Calculated properties

According to hybrid DFT (HSE06), CrVF6 (space group R-3, rhombohedral) has a largest on-site spin moment of 2.870 μB. According to DD-RSH-CAM, SbSe2 (space group C2/m) has a calculated bandgap of 1.06 eV. According to PBEsol+DMFT, MnPd2Li (space group Fm-3m, cubic) has a largest long-lived d-shell local moment in the paramagnetic state of 4.004 μB and a largest unscreened (instantaneous) d-shell local moment of 4.083 μB. At the TM level, TaTiNbMo3 (space group P21/m) (remark: doubtful: it includes the strain energy of another functional's geometry) shows a total-energy difference E − E(ordered P2/m) of -5.424 meV per atom. According to rev-vdW-DF2, LaInCl6 (space group C2/c, monoclinic) (remark: doubtful) has a harmonic mean of the directional hole effective masses of 2.247 m_0. According to DFT (r2SCAN), ordered Al0.5Ga1.5O3 (space group R3, rhombohedral) ((0001) biaxial strain, ε = +1%) has a volume of 9.5 Å³/atom. According to SCAN, Ca2AsI (space group P3m1, trigonal) has a formation energy from the elements of -1.60 eV per atom. According to hybrid DFT (HSE06), Pd2AuTe6 (space group P-31m, trigonal) (ordering with P-31m symmetry, 33% of pairs unlike) (remark: doubtful: it includes the strain energy of another functional's geometry) has an E_rel (reference: P-31m ordering, 67% unlike pairs) of 7.290 meV per atom. At the DFT (LDA) level, Ti2MnCdC (space group P4/mmm, tetragonal) shows a near-Fermi-level density of states (DOS, window half-width ≈ 0.4 eV) of 0.808 states/eV per atom. According to DFT (LDA), Bi2O2Se (space group I4/mmm, tetragonal) (shear strain of +2.25% between the [001] and [100] directions) (remark: doubtful) has a harmonic mean of the directional hole effective masses of 0.467 m_0. As measured, unstrained Bi2O2Se (I4/mmm) has a hole mass of 2.41 m_e (single crystal, longitudinal, ARPES). According to PBEsol+D3(BJ), C14H8Se2 (space group P21/c, monoclinic) (remark: doubtful: it includes the strain energy of another functional's geometry) has a formation energy from the elements of 0.12 eV per atom. At the PET-OMat-S (machine-learned potential) level, Ni3Ag (space group Pm-3m) shows a bulk modulus K of 166 GPa. At the r²SCAN+rVV10 level, ScMn2Zn4 (space group I4/mmm, tetragonal) (remark: not the ground state) shows a volume of 15.3 Å³/atom. At the hybrid DFT (HSE06) level, Ga4BPAs4 (space group Imm2, orthorhombic) shows a calculated bandgap of 0.96 eV. At the DFT (r2SCAN) level, AgAuGa2Se4 (space group Fmm2, orthorhombic) shows a ρ_calc of 6.394 g/cm3 and a mean nearest-neighbor separation of 2.488 angstrom. At the WC level, ordered Al0.5Ga0.5AsN2 (space group I-4, tetragonal) (remark: doubtful: it includes the strain energy of another functional's geometry) shows a formation energy from the elements of 0.17 eV per atom. According to MACE-MPA-0 (machine-learned potential), BaZrPbO5 (space group C2/c, monoclinic) ((100) in-plane biaxial strain of +1%, no out-of-plane cell relaxation) has a ΔE vs. the undeformed cell of 2.139 meV per atom and an average in-plane stress (tensile positive) of 1.933 GPa. According to DFT (r2SCAN), AlB2-type CrB2 (space group P6/mmm) (+3% biaxial strain in the (0001) plane) (remark: doubtful) has a ΔE vs. the undeformed cell of 28.40 meV per atom and an average in-plane stress (tensile positive) of 18.66 GPa. According to SevenNet-l3i5 (machine-learned potential), NiGa4 (space group P3121) has a volume of 16.4 Å³/atom. At the DFT (PBEsol) level, PbRhF6 (space group R-3, rhombohedral) (in the SnRhF6 lattice) shows a calculated bandgap of 0.00 eV. According to SevenNet-l3i5+D3(BJ) (machine-learned potential), Sr3Bi2Se4Te2 (space group R-3m, rhombohedral) has a volume of 30.9 Å³/atom. At the PET-OMat-S (machine-learned potential) level, SrNbB4 (space group P6/mmm) shows a Voigt–Reuss–Hill shear modulus of 160.9 GPa, a VRH Young's modulus of 374.4 GPa, a stiffness matrix element C11 of 437.9 GPa, a stiffness matrix element C12 of 35.05 GPa, a stiffness matrix element C13 of 106.2 GPa and a stiffness matrix element C33 of 303.2 GPa. At the DFT (r2SCAN) level, W2CrMn (space group Fm-3m, cubic) shows a near-Fermi-level density of states (DOS, window half-width ≈ 0.2 eV) of 0.702 states/eV per atom, an average band velocity magnitude at EF of 3.573 10⁵ m/s, a Voigt–Reuss–Hill shear modulus of 132.7 GPa, a VRH Young's modulus of 347.6 GPa, a stiffness matrix element C11 of 494.9 GPa and a stiffness matrix element C12 of 209.7 GPa. According to DFT (PBEsol), B2 W0.5Mo0.5 ((001) in-plane biaxial strain of +2%, no out-of-plane cell relaxation) has a near-Fermi-level density of states (DOS, window half-width ≈ 0.2 eV) of 0.538 states/eV per atom, an average band velocity magnitude at EF of 6.090 10⁵ m/s, a ΔE vs. the undeformed cell of 25.79 meV per atom and an average in-plane stress (tensile positive) of 13.05 GPa. According to PBEsol+U+SOC, Li2UO3 (space group C2/m, monoclinic) has a largest on-site spin moment of 1.632 μB and a maximum on-site orbital magnetic moment (absolute value) of 2.689 μB. At the DFT (PBEsol) level, InGaTe3 (space group P61) shows a me* of 0.53 m_0. At the HLE16 level, K2CdSnBr6 (space group R3) shows a harmonic mean of the directional hole effective masses of 1.334 m_0. At the DFT (PBEsol) level, Co3Ga2Ge (space group Cmmm, orthorhombic) (alternating spin-up and spin-down (100) planes) shows a ρ_calc of 9.303 g/cm3 and a mean nearest-neighbor separation of 2.423 angstrom. According to rVV10, C5H8Se3 (space group C2/c, monoclinic) has a volume of 12.8 Å³/atom. According to DSH, Na3SF (space group Pm-3m, cubic) has a calculated bandgap of 4.76 eV. According to DFT (r2SCAN), MnP-type PdSi (+0.75% uniaxial strain parallel to [010]) has a maximum distance from Pd to its first-shell neighbors of 2.913 angstrom and a mean strain normal to the load axis of -0.266 %. According to r²SCAN+rVV10, SnBr2 (space group Pnma) has a volume of 31.2 Å³/atom.